Task: estimate the r2SCAN+rVV10 result for KTa3S6 [P-62m, No. 189].
Answer: mean atomic volume 23.2 Å^3/atom

Q: What does r2SCAN+rVV10 give for Ba2SrSbN [Cmcm, No. 63]?
A: The mean atomic volume is 31.2 Å^3/atom.

Q: What does GGA-PBEsol give for Mg4Pt4Ag2Ge5 [I-4]?
A: The mean atomic volume is 18.6 Å^3/atom.

Task: estimate the r2SCAN meta-GGA result for BaNiPH [P4/mmm, No. 123].
Answer: mean atomic volume 18.6 Å^3/atom

Q: What does r2SCAN+rVV10 give for LaRuBr [P-3m1, No. 164]?
A: The mean atomic volume is 28.5 Å^3/atom.

Task: estimate the r2SCAN meta-GGA result for WCoB [Pnma].
Answer: mean atomic volume 10.1 Å^3/atom
In experiments on it, the volume is 10.20 Å³/atom (diffraction).

Q: What does r2SCAN+U give for LiCo3O4 [Cmmm]?
A: The mean atomic volume is 9.3 Å^3/atom.

Task: estimate the r2SCAN meta-GGA result for NaPaPt4 [F-43m, No. 216].
Answer: mean atomic volume 18.0 Å^3/atom

Q: What does r2SCAN meta-GGA give for CsSbAsF7 [P-1, No. 2]?
A: The mean atomic volume is 18.6 Å^3/atom.

Task: estimate the r2SCAN meta-GGA result for Li3Al3SiCl16 [P-43n, No. 218].
Answer: mean atomic volume 27.3 Å^3/atom

Q: What does r2SCAN meta-GGA give for HfVSi [P4/nmm]?
A: The mean atomic volume is 15.8 Å^3/atom.

Q: What does r2SCAN meta-GGA give for Tb2Ir3In [R-3m, No. 166]?
A: The mean atomic volume is 19.1 Å^3/atom.

Q: What does r2SCAN+rVV10 give for CsYZnSe3 [Cmcm, No. 63]?
A: The mean atomic volume is 29.7 Å^3/atom.
Measurements on CsYZnSe3 (Cmcm) find a volume of 29.82 Å³/atom (153 K, diffraction).

Task: estimate the vdW-DF-cx result for As2Te2Se [R-3m, No. 166].
Answer: mean atomic volume 25.8 Å^3/atom

Task: estimate the r2SCAN meta-GGA result for LiGdS2 [R-3m].
Answer: mean atomic volume 20.9 Å^3/atom

Task: estimate the r2SCAN+rVV10 result for calcium carbodiimide [R-3m, No. 166].
Answer: mean atomic volume 14.3 Å^3/atom
As measured, CaCN2 (R-3m) has a volume of 14.54 Å³/atom (diffraction).